Computed values

Formula, Space group, Case, experiment, Method, Remark, Result
MoSi2-type AlAu2, I4/mmm, -, -, r2SCAN meta-GGA, -, DOS near E_F (about ±0.2 eV) 0.244 states/eV per atom; mean Fermi velocity ⟨v_F⟩ 12.20 10⁵ m/s
WSnO4, #65, -, WSnO4 (Pnna): volume = 13.65 Å³/atom (diffraction), DFT (PBEsol), -, mean atomic volume 12.0 Å^3/atom
zinc-blende hafnium carbide, #216, -, -, DFT (PBEsol), -, mean atomic volume 15.8 Å^3/atom
argutite (germanium dioxide), -, -, band gap = 4.68 eV (rutile), HSE06 hybrid DFT, -, "theoretical direct gap E_g,dir 3.689 eV"
Pb2FeCoO6, #225, pressurized to 4 GPa, -, PET-OMat-S (machine-learned potential), -, mean atomic volume 11.4 Å^3/atom
VWO5, #107, -, -, DFT (PBE), -, mean atomic volume 16.9 Å^3/atom
VPBr, -, nanosheet, -, DFT (PBEsol), -, a-axis lattice constant 3.270 angstrom; mean nearest-neighbor separation 2.413 angstrom; geometric thickness (center to center of the outermost atoms) 3.118 angstrom; shortest bond length from P to its first coordination sphere 2.334 angstrom; largest P–ligand distance in the first coordination shell 2.334 angstrom
Rb3NbO8, #121, -, -, WC, doubtful: it includes the strain energy of another functional's geometry, formation energy -1.45 eV per atom
CdZnO2, Pmc21, +1.5% biaxial strain in the (010) plane, -, DFT (PBEsol), -, a-axis lattice constant 3.431 angstrom; unit cell dimension b 5.874 angstrom; c-axis length 5.574 angstrom; ρ 6.203 g/cm3; mean nearest-neighbor separation 2.033 angstrom; shortest bond length from Cd to its first coordination sphere 2.189 angstrom
InGaS2, #187, -, -, optB88-vdW, -, K_0 29 GPa
bromargyrite (silver bromide), -, -, formation enthalpy = -100.37 kJ/mol (298 K), DFT (PBE), -, formation energy -0.44 eV per atom
InGa2N3, P3m1, -, -, PBE0@PBE, -, theoretical VBM–CBM gap 2.32 eV